First-principles data

InLi2Mg (Fm-3m) by PBE+SOC → electronic DOS in a window of about ±0.2 eV centered on the Fermi energy 0.316 states/eV per atom, ⟨vF⟩ 9.772 10⁵ m/s
Ag3Cu2NiSn2 (Pmm2), (010) biaxial strain, ε = -0.5% by GGA-PBEsol (remark: doubtful) → strain-induced change in total energy 0.472 meV/atom
InGaSb2 (P3m1) by DFT-LDA → lowest optical phonon frequency at Γ (imaginary shown as negative) 31.13 cm⁻¹
orthorhombic tungsten diphosphide, uniaxial strain ε = -1.2% along [100] by PET-OMAD-S (machine-learned potential) → cell volume per atom 14 Å³ per atom; vs experimental value: unstrained WP2 (Cmc21): volume = 14.64 Å³/atom (diffraction)
Co2F6KRb (Fm-3m) by GGA-PBEsol → heat of formation -2.2 eV/atom
MnFeCo3Ni3 (P-4m2) by MEAM (force field) → polycrystalline shear modulus in the Voigt-Reuss-Hill approximation 76.84 GPa, Young's modulus (Voigt–Reuss–Hill average) 203.7 GPa, elastic stiffness constant C11 264.8 GPa, elastic stiffness constant C12 168.2 GPa, elastic stiffness constant C13 154.8 GPa, elastic stiffness constant C33 266.6 GPa
hexagonal close-packed elemental magnesium by GGA-PBE → electronic DOS in a window of about ±0.2 eV centered on the Fermi energy 0.409 states/eV per atom, ⟨vF⟩ 9.234 10⁵ m/s, polycrystalline shear modulus in the Voigt-Reuss-Hill approximation 18.66 GPa, Young's modulus (Voigt–Reuss–Hill average) 47.90 GPa, elastic stiffness constant C11 60.01 GPa, elastic stiffness constant C12 26.35 GPa; vs experimental value: shear modulus = 17 GPa (298 K, annealed), Young's modulus = 44 GPa (tensile), C11 = 59.3 GPa (at room temperature, on a single crystal), C12 = 25.7 GPa (single crystal)
HfO8Si2Sn (P2) by GGA-PBEsol → calculated bandgap 3.6 eV
niobium oxydiiodide, freestanding sheet by GGA-PBEsol (remark: doubtful) → hole eff. mass (directional harmonic avg.) 1.932 m_e
magnesium silicon arsenide (R-3m), (0001) biaxial strain, ε = +2% by MACE-MPA-0 (machine-learned potential) (remark: without LO-TO splitting) → maximum zone-center phonon frequency (no LO-TO splitting) 278 cm⁻¹
Ge5Si3 (Cm), under uniaxial strain of +4.5% in the [100] direction, other dimensions fixed by GGA-PBEsol → nearest-neighbor distance averaged over all atoms 2.431 Å, distance from silicon to the closest atom in its first coordination shell 2.401 Å, longest center-to-vertex distance in the Si coordination polyhedron 2.486 Å
Ba4O10Ti3 (Cmce), uniaxial strain ε = -2.4% along [010] by GGA-PBEsol → longest center-to-vertex distance in the Ba coordination polyhedron 2.835 Å, average lateral strain 0.536 %
CoNi3Si8 (R-3m), (0001) biaxial strain, ε = -0.5% by GGA-PBE → cell volume per atom 13 Å³ per atom
SnGeO2, sheet by DFT-LDA → VBM depth below vacuum 5.9 eV
CCr4N3Nb4 (Amm2), applied [100]–[010] shear of +4.5% by SevenNet-0 (machine-learned potential) → strain-induced change in total energy 9.761 meV/atom, τ 6.309 GPa
GeF2 (Pnma), -1.5% biaxial strain in the (010) plane by PBE0@PBE → calculated bandgap 6.0 eV
L12-ordered AgCu3, (001) biaxial strain, ε = +2% by r2SCAN meta-GGA → calculated bandgap 0.0 eV
O4SiSn (Cmmm), (010) biaxial strain, ε = -1.2% by HSEsol → calculated direct band gap 4.296 eV
Al2CoCrO6 (R3) by PBE+U → maximum local spin moment 2.930 μB
carborundum (P3m1) by PET-MAD-S 1.6 (machine-learned potential) → cell volume per atom 10 Å³ per atom; vs experimental value: SiC (R3m): volume = 10.33 Å³/atom (diffraction)
PdAu (Pm-3m) by GGA-PBE (remark: without LO-TO splitting) → maximum zone-center phonon frequency (no LO-TO splitting) 163 cm⁻¹
cotunnite (PbCl2) (Pnma) by DFT-LDA (remark: doubtful) → me* 0.83 m_e
cubic barium zirconium oxide, relaxed from orthorhombic Amm2 by r2SCAN meta-GGA → static dielectric constant ε0 54; vs experimental value: static permittivity = 39
C3HfNbTa (P-3m1), P-3m1 ordered phase, 0% dissimilar pairs by optB88-vdW → electronic DOS in a window of about ±0.4 eV centered on the Fermi energy 0.286 states/eV per atom